DFT results

Task: estimate the DFT-PBEsol result for ordered Zn3Mo0.5W0.5N4 (No. 6).
Answer: directional harmonic mean hole mass ⟨1/m_h*⟩⁻¹ 1.400 m_e and alloy formation enthalpy from the Pmn21 parent compounds Zn3MoN4 and Zn3WN4 0.114 meV per atom

Q: What does PBE+D3(BJ) give for a sheet of InGaSe2 (P-3m1) (3 layers)?
A: The directional harmonic mean hole mass ⟨1/m_h*⟩⁻¹ is 1.601 m_e.

Q: What does DFT-PBEsol give for ordered Sn0.25Si0.75C (No. 215)?
A: The directional harmonic mean hole mass ⟨1/m_h*⟩⁻¹ is 0.596 m_e.

Task: estimate the DFT-PBE result for Cd6TeSSe4 (No. 8).
Answer: directional harmonic mean hole mass ⟨1/m_h*⟩⁻¹ 0.185 m_e and alloy formation enthalpy from the Cmc21 parent compounds Cd3SSe2 and Cd3TeSe2 2.812 meV per atom

Q: What does vdW-DF give for NaLi2Ag2F5 (No. 44) (remark: doubtful)?
A: The directional harmonic mean hole mass ⟨1/m_h*⟩⁻¹ is 2.646 m_e.

Q: What does rev-vdW-DF2 give for In2GaAl3P6 (No. 8)?
A: The directional harmonic mean hole mass ⟨1/m_h*⟩⁻¹ is 0.255 m_e.

Q: What does r2SCAN+D4 give for an ultrathin sheet of ordered In0.5Ga0.5S (No. 186) (4-layer)?
A: The directional harmonic mean hole mass ⟨1/m_h*⟩⁻¹ is 4.760 m_e.

Task: estimate the DFT-PBEsol result for Sb2NbVO10 (Pm) (remark: doubtful).
Answer: directional harmonic mean hole mass ⟨1/m_h*⟩⁻¹ 7.532 m_e

Q: What does DFT-PBE give for an ultrathin sheet of TlF-I (1 ML)?
A: The directional harmonic mean hole mass ⟨1/m_h*⟩⁻¹ is 1.061 m_e.

Q: What does DFT-PBE give for ordered Cs2Hf0.5Zr0.5I3.5Br2.5 (No. 1) (remark: doubtful)?
A: The directional harmonic mean hole mass ⟨1/m_h*⟩⁻¹ is 0.765 m_e.

Q: What does r2SCAN+D3(BJ) give for Sn3SSe5 (No. 8)?
A: The directional harmonic mean hole mass ⟨1/m_h*⟩⁻¹ is 0.442 m_e.

Q: What does PBE+D3(BJ) give for an ultrathin sheet of Bi3SbTe6 (No. 8) (1 ML) (remark: doubtful)?
A: The directional harmonic mean hole mass ⟨1/m_h*⟩⁻¹ is 0.463 m_e.

Task: estimate the optB88-vdW result for ordered Na2NiAl0.5Ga0.5F7 (No. 12) (remark: not the ground state; doubtful).
Answer: directional harmonic mean hole mass ⟨1/m_h*⟩⁻¹ 7.888 m_e

Q: What does DFT-PBEsol give for ordered Sc0.6Al0.2In0.2N (No. 63) (remark: doubtful)?
A: The directional harmonic mean hole mass ⟨1/m_h*⟩⁻¹ is 0.495 m_e.

Experiment gives WS2 (single layer, P63/mmc) a hole mass of 0.4 m_e (monolayer, film, 110 K, ARPES).
Task: estimate the DFT-PBEsol result for WS2 (No. 194).
Answer: directional harmonic mean hole mass ⟨1/m_h*⟩⁻¹ 0.628 m_e

Task: estimate the DFT-PBE result for ordered Sn1.5Ge0.5HfN4 (No. 6) (remark: doubtful).
Answer: directional harmonic mean hole mass ⟨1/m_h*⟩⁻¹ 1.423 m_e

Q: What does r2SCAN+rVV10 give for PbSi3GeC5 (R3m)?
A: The directional harmonic mean hole mass ⟨1/m_h*⟩⁻¹ is 0.571 m_e.

Q: What does revPBE give for ordered In0.6Ga0.4P (No. 44)?
A: The directional harmonic mean hole mass ⟨1/m_h*⟩⁻¹ is 0.163 m_e.

Task: estimate the PBE+D3(BJ) result for ordered GaSe0.5S0.5 (No. 8).
Answer: directional harmonic mean hole mass ⟨1/m_h*⟩⁻¹ 0.310 m_e

Q: What does DFT-PBE give for InAlO3 (No. 155) (remark: doubtful)?
A: The directional harmonic mean hole mass ⟨1/m_h*⟩⁻¹ is 1.820 m_e.

In the lab, Se (P3121) shows a hole mass of 1.4 m_e (trigonal, density-of-states).
Task: estimate the rev-vdW-DF2 result for Se (No. 152).
Answer: directional harmonic mean hole mass ⟨1/m_h*⟩⁻¹ 0.249 m_e

Task: estimate the DFT-PBEsol result for Li3Al2GaO6 (No. 12) (remark: doubtful).
Answer: directional harmonic mean hole mass ⟨1/m_h*⟩⁻¹ 1.019 m_e

Q: What does DFT-r2SCAN give for Sn3GeSi8 (No. 5)?
A: The directional harmonic mean hole mass ⟨1/m_h*⟩⁻¹ is 0.159 m_e and the alloy formation enthalpy from the I-4m2 parent compounds GeSi2 and SnSi2 is 9.069 meV per atom.

Task: estimate the DFT-PBE result for InAlGaN3 (No. 9).
Answer: directional harmonic mean hole mass ⟨1/m_h*⟩⁻¹ 0.467 m_e